Computed values

formula	symmetry	system	method	remark	result	observed
wurtzite InN	P63mc	-	GFN1-xTB (tight binding)	-	average volume per atom 17.4 Å3/atom	volume 15.39 Å³/atom (diffraction)
TlYTe₂	I4/mcm	-	DFT (LDA)	-	effective mass of electrons 0.23 m₀	-
SiGe	Imm2	under biaxial strain of +2% in the (001) plane	GFN1-xTB (tight binding)	without LO-TO splitting	highest optical phonon frequency at Γ 409 cm-1	Si0.5Ge0.5 (diamond-type random alloy, Fd-3m): highest zone-centre phonon 490 cm⁻¹ (film, 300 K, Raman scattering)
ZrNbFe₄	F-43m	-	SevenNet-0 (machine-learned potential)	-	average volume per atom 13.9 Å3/atom	-
TmNiB₄	Pbam	-	DFT-PBE	-	average volume per atom 9.4 Å3/atom	-
Ba4PbZr5O15	Cmmm	-	r2SCAN+rVV10	-	formation energy per atom -3.48 eV per atom	-
NaAsF₆	Fm-3m	-	AM05	-	effective mass of electrons 1.01 m₀	-
ScTaO4	P21/c	-2.4% biaxial strain in the (001) plane	DFT-PBE	-	cell parameter a 7.272 angstrom; unit-cell parameter b 5.069 angstrom; unit cell dimension c 7.722 angstrom; theoretical density 6.851 g/cc; average nearest-neighbor distance ⟨d_NN⟩ 1.947 angstrom; distance from scandium to the closest atom in its first coordination shell 2.028 angstrom	-
InGa₂As₃	Imm2	-	PET-MAD-S 1.6 (machine-learned potential)	-	average volume per atom 24.6 Å3/atom	-
B₃N₂P	Imm2	ε_[100] = -0.8%, uniaxial	DFT (LDA)	doubtful	reciprocal of the direction-averaged inverse hole effective mass 0.302 m₀	-
Au₃Al₂GaS₆	Cm	-	DFT-PBEsol	-	theoretical density 5.818 g/cc; average nearest-neighbor distance ⟨d_NN⟩ 2.303 angstrom; cell parameter a 6.927 angstrom; unit-cell parameter b 12.04 angstrom; unit cell dimension c 6.632 angstrom; conventional unit cell angle β 110.7 deg	-
NbAl₅	R-3c	-	MACE-MPA-0 (machine-learned potential)	-	average volume per atom 15.9 Å3/atom	-